Calculated properties

Task: estimate the r2SCAN result for the monoclinic MnFeSi2 (102) surface in P2_1.
Answer: WF 4.46 eV

Q: What does r2SCAN give for the rhombohedral BaIn2Sn2Sb2 (01-15) surface in R-3m?
A: The WF is 3.98 eV.

Q: What does r²SCAN+rVV10 give for the orthorhombic NaCdBi (011) surface in Pnma?
A: The WF is 3.16 eV.

Task: estimate the r2SCAN result for the (001) surface of Ti3W6Co in P4/mmm.
Answer: WF 4.15 eV

Task: estimate the r2SCAN result for the (010) surface of V3PdAu2 in C2/m.
Answer: WF 4.46 eV

Task: estimate the r2SCAN result for the tetragonal CaLuCo2C2 (113) surface in P-4m2.
Answer: WF 3.04 eV

Q: What does r²SCAN+rVV10 give for the orthorhombic NiTe2 (010) surface in Pnnm (non-spin-polarized)?
A: The WF is 4.70 eV.
Measurements on NiTe2 (P-3m1) find a work function of 4.5 eV (single crystal, (0001) face, 300 K, low-energy cutoff in two-photon photoemission).

Q: What does r2SCAN give for the (10-12) surface of NbMn2 in P63/mmc?
A: The WF is 3.91 eV.

Q: What does r2SCAN give for the orthorhombic MgNiAs (101) surface in Pnma (non-spin-polarized)?
A: The WF is 3.69 eV.

Task: estimate the r2SCAN result for the tetragonal Hf2TaC2N (001) surface in P4/nmm.
Answer: WF 2.18 eV

Task: estimate the r2SCAN result for the monoclinic Fe5Co3Ni2 (20-1) surface in P2/m.
Answer: WF 4.83 eV

Task: estimate the r2SCAN result for the (103) surface of Nb2Fe in I4/mmm.
Answer: WF 4.33 eV

Task: estimate the r2SCAN result for the orthorhombic NiSnSb2 (001) surface in Immm (non-spin-polarized).
Answer: WF 4.32 eV

Q: What does PBEsol give for the tetragonal Cr6PdGa4 (001) surface in P4/mmm?
A: The WF is 3.79 eV.

Task: estimate the r2SCAN result for the (101) surface of Sc3CoAs2 in Pnma (no spin).
Answer: WF 3.03 eV

Task: estimate the r2SCAN result for the hexagonal Ti5FeSb3 (11-20) surface in P6_3/mcm.
Answer: WF 4.17 eV

Task: estimate the r2SCAN result for the tetragonal KRu4O8 (100) surface in I4/m.
Answer: WF 4.15 eV

Task: estimate the r2SCAN result for the tetragonal KNaVMoO6 (111) surface in P4/nmm.
Answer: WF 4.51 eV

Q: What does r²SCAN+rVV10 give for the monoclinic ZnGeSb2 (111) surface in P2_1/c?
A: The WF is 4.25 eV.

Task: estimate the r2SCAN result for the (001) surface of Fe9Ge in C2.
Answer: WF 4.07 eV

Task: estimate the r2SCAN result for the hexagonal YMn3B2 (30-31) surface in P6/mmm.
Answer: WF 3.67 eV

Q: What does r2SCAN give for the tetragonal BaLaFe4As4 (103) surface in P4/mmm?
A: The WF is 3.71 eV.

Task: estimate the r2SCAN result for the (110) surface of LiGa6As9 in F-43m.
Answer: WF 4.77 eV

Task: estimate the r2SCAN result for the rhombohedral Ti6Mo2Ge (02-21) surface in R-3.
Answer: WF 3.64 eV

Q: What does PBEsol give for the monoclinic VCrCo2Si2 (11-2) surface in P2_1/m?
A: The WF is 4.80 eV.

Q: What does r2SCAN give for the tetragonal MgAu (112) surface in P4_2/mmc?
A: The WF is 4.20 eV.

Q: What does r²SCAN+rVV10 give for the monoclinic HfTiMnNiSi2 (101) surface in P2_1/m?
A: The WF is 3.72 eV.

Task: estimate the r2SCAN result for the tetragonal Fe3Co4 (107) surface in I4/mmm.
Answer: WF 4.90 eV

Task: estimate the r2SCAN result for the monoclinic Ba2Cu5O10 (11-2) surface in P2/m.
Answer: WF 5.65 eV

Task: estimate the r2SCAN result for the (10-10) surface of MnCo3 in P63/mmc.
Answer: WF 4.24 eV

Q: What does r2SCAN give for the (10-10) surface of BeWN2 in P63mc?
A: The WF is 4.14 eV.

Q: What does r2SCAN give for the rhombohedral Fe7Al (10-11) surface in R-3m?
A: The WF is 3.74 eV.